Computed values

We ran HSE06 on NaLa₂RuO₆ in C2/m, No. 12 (remark: not the ground state; without LO-TO splitting) and found that its highest zone-center phonon is 718 cm⁻¹.
When MgYCuGa in F-43m is calculated with r2SCAN, the volume is 19.0 Å³ per atom.
When Ba₂SrCaAg in P4/mmm, No. 123 is calculated with HISS+SOC, the density of states within about 0.2 eV of the Fermi level is 0.964 states/eV per atom.
When BeMg₄S₄Te in R3m, No. 160 is calculated with r2SCAN, the density is 2.619 g/cm³, the mean distance to the nearest neighbour is 2.384 Å, the lattice constant a is 4.002 Å, the lattice constant c is 49.66 Å and the mean distance from the Mg site to its 4 nearest neighbours is 2.510 Å.
When Al₂C in P3̄m1, No. 164 is calculated with r2SCAN, the resistivity times mean free path, ρλ (along c) is 16.98 10⁻¹⁶ Ω m².
We ran PBEsol on PbSnTe₂ in R3m, No. 160 (uniaxial [11̄00] strain of +2.4%) and found that its volume is 33.2 Å³ per atom.
We ran r2SCAN on CdAl₂O₄ in Pnma, No. 62 and found that its static dielectric constant is 12.8.
We ran B3PW91 on Zn₂GeTe₄ in I4̄2m, No. 121 (uniaxial [100] strain of +0.75%) and found that its calculated smallest direct gap is 2.126 eV.
When LuCuSnS₃ in P2₁/m, No. 11 is calculated with HSE06 (remark: without LO-TO splitting), the highest zone-center phonon is 303 cm⁻¹.
We ran PBEsol on Co3CuAl2 in P4mm and found that its formation energy is -0.24 eV per atom.
We ran HSE06 on Y₂HfN₃ in C2/m, No. 12 and found that its density of states within about 0.4 eV of the Fermi level is 0.154 states/eV per atom.
When δ1-MoN (under +2.25% shear between [11̄00] and [112̄0]) is calculated with GW (G0W0 from PBEsol), the density of states within about 0.2 eV of the Fermi level is 0.536 states/eV per atom and the mean Fermi velocity is 6.480 10⁵ m/s.
We ran PBEsol on Ga₂TaAsO₈ in Cmmm, No. 65 (-3.6% equibiaxial strain in (010), other strain components zero) and found that its energy relative to the unstrained cell is 60.46 meV/atom and its mean in-plane stress, positive in tension is -28.76 GPa.
We ran PBEsol on WPt2Ni in I4/mmm (on the lattice of TaPt2Ni) and found that its density of states within about 0.2 eV of the Fermi level is 0.712 states/eV per atom, its mean Fermi velocity is 3.341 10⁵ m/s, its largest spin moment on one atom is 0.000 μB, its Drude plasma energy (mean over directions) is 4.076 eV, its Drude plasma energy (in the basal plane) is 4.447 eV and its Drude plasma energy (along c) is 3.207 eV.
We ran HSE06 on Pb₂ScNbO₆ in Fm3̄m, No. 225 (lattice fixed to that of Pb₂AlNbO₆) and found that its calculated band gap is 3.62 eV. When unstrained Pb2ScNbO6 (alloy, Pm-3m) is measured, the band gap is 3.2 eV (optical absorption edge).
We ran PET-MAD-S 1.6 (machine-learned potential) on CaZnF₅ in C2/c, No. 15 and found that its formation energy is -2.87 eV per atom.